{"compound": "rock-salt AgBr", "space_group": "Fm-3m", "method": "r2SCAN", "me* [m_e]": 0.22, "experiment": "electron mass = 0.215 m_e"}
{"compound": "zinc metasilicate", "space_group": "C2/m, #12", "system": "+3% uniaxial strain along [010], other dimensions held", "method": "rigid-ion Morse (force field)", "remark": "doubtful: it relaxed to a cell whose proportions differ from the given one's by over 8%", "E_strained − E_unstrained [meV per atom]": 7.894, "uniaxial normal stress (compression negative) [GPa]": 7.473}
{"compound": "mercurous tungstate", "space_group": "I4/mmm, #139", "method": "r2SCAN", "remark": "doubtful: it includes the strain energy of another functional's geometry", "formation energy [eV atom⁻¹]": -1.2, "experiment": "Hg2WO4 (phase not stated): formation enthalpy = -958 kJ/mol (298 K)"}
{"compound": "Ti3Si3N8", "space_group": "R3", "method": "PET-OMat-S (machine-learned potential)", "formation energy [eV atom⁻¹]": -1.1}
{"compound": "delafossite PdCoO2", "space_group": "R-3m", "method": "PBEsol", "formation energy [eV atom⁻¹]": -0.9}
{"compound": "ordered Ge0.375Si0.625", "space_group": "Cm, #8", "system": "+1.5% uniaxial strain along [100]", "method": "Tersoff (force field)", "E_strained − E_unstrained [meV per atom]": 2.286, "uniaxial normal stress (compression negative) [GPa]": 2.333}
{"compound": "HfO6RuSr2", "space_group": "P4/mmm, #123", "method": "SevenNet-l3i5 (machine-learned potential)", "incompressibility [GPa]": 165}
{"compound": "Cd5BeSe6", "space_group": "P-3m1", "method": "PET-OMAD-S (machine-learned potential)", "formation energy [eV atom⁻¹]": -0.4}
{"compound": "CuInLi2", "space_group": "Fm-3m, #225", "method": "PET-OMat-S (machine-learned potential)", "lowest zone-center optical phonon frequency (negative if imaginary) [cm^-1]": 84.66}
{"compound": "ordered Ga0.5Al0.5N", "space_group": "P3m1, #156", "method": "WC", "me* [m_e]": 0.24}
{"compound": "cadmium(II) sulfide", "space_group": "P63mc, #186", "method": "PBE", "incompressibility [GPa]": 53, "experiment": "CdS (wurtzite, P63mc): bulk modulus = 62 GPa (298 K)"}
{"compound": "potassium iodide", "space_group": "P63/mmc, #194", "system": "at 1 GPa", "method": "PBE+D3", "Hill shear modulus [GPa]": 5.54, "isotropic Young's modulus in the Voigt–Reuss–Hill (VRH) scheme [GPa]": 14.83, "elastic constant C11 [GPa]": 19.56, "elastic constant C12 [GPa]": 14.14, "elastic constant C13 [GPa]": 11.02, "experiment": "KI (Fm-3m) at ambient pressure: shear modulus = 5.96 GPa, Young's modulus = 15 GPa (polycrystal, 298 K)"}
{"compound": "CrN6Zr5", "space_group": "Pmmm, #47", "method": "revPBE", "remark": "doubtful: it includes the strain energy of another functional's geometry", "formation energy [eV atom⁻¹]": -1.5}
{"compound": "Ge3SSeTe", "space_group": "P3m1", "method": "WC", "hole effective mass mh* harmonically averaged over directions [m_e]": 0.290}
{"compound": "nickel trialuminide", "space_group": "R-3m, #166", "method": "EAM (force field)", "remark": "doubtful: it relaxed to a cell whose proportions differ from the given one's by over 8%", "volume [Å³ per atom]": 15}
{"compound": "MoNbO8Ti2", "space_group": "C2/m, #12", "system": "at 2 GPa", "method": "optB88-vdW", "net magnetization [Bohr magnetons per atom]": 0.2}